First-principles data

| compound | space group | functional | remark | result | experimental value |
|---|---|---|---|---|---|
| Ni10Bi11 | C2/m | r2SCAN+rVV10 | - | E_form 0.02 eV/atom | - |
| InO(OH) | Pmn2_1 | HSE06 | - | mean atomic volume 10.0 Å³ per atom | volume = 9.80 Å³/atom (diffraction) |
| Mg2Cd3S5 | R3m | r2SCAN+rVV10 | - | crystal binding energy relative to isolated atoms 3.41 eV/atom | - |
| ScRh2Si2 | I4/mmm | r2SCAN | - | mean atomic volume 15.4 Å³ per atom | - |
| LiBiCuO4 | Imma | r2SCAN | - | ρ 6.62 g cm⁻³; decomposition energy (negative if stable) 63 meV atom⁻¹; crystal binding energy relative to isolated atoms 3.87 eV/atom | - |
| CuPd2F6 | P2_1/c | HSE06 | - | computed minimum direct band gap 3.49 eV | - |
| Y2Fe3Ni | R-3m | r2SCAN | - | computed bandgap energy 0.00 eV | - |
| YGa | Cmcm | r2SCAN | - | mean atomic volume 23.9 Å³ per atom | volume = 23.79 Å³/atom (diffraction) |
| CuNb3Se6 | P6_322 | r2SCAN+rVV10 | - | mean atomic volume 20.0 Å³ per atom | - |
| spinel CoFe2O4 | Fd-3m | r2SCAN | - | mean atomic volume 10.5 Å³ per atom | - |
| KOH·4H2O | Cmm2 | r2SCAN | - | mean atomic volume 8.0 Å³ per atom | KH9O5 (P21/c): volume = 9.34 Å³/atom (diffraction) |
| Ra2SnBr3Cl3 | Pnma | HSEsol | - | computed bandgap energy 4.51 eV | - |
| YNbO4 | P2/c | PBEsol | - | mean atomic volume 12.0 Å³ per atom | YNbO4 (C2/c): volume = 12.36 Å³/atom (diffraction) |
| NaMn2ScO6 | Pmc21 | r2SCAN | - | mean atomic volume 9.6 Å³ per atom | - |
| double perovskite Ba2PrTaO6 | C2/m | HSE06 | 4f moments left out | net magnetization 0.00 μB/atom | - |
| KCrF4 | P-62m | r2SCAN | - | E_form -3.12 eV/atom | - |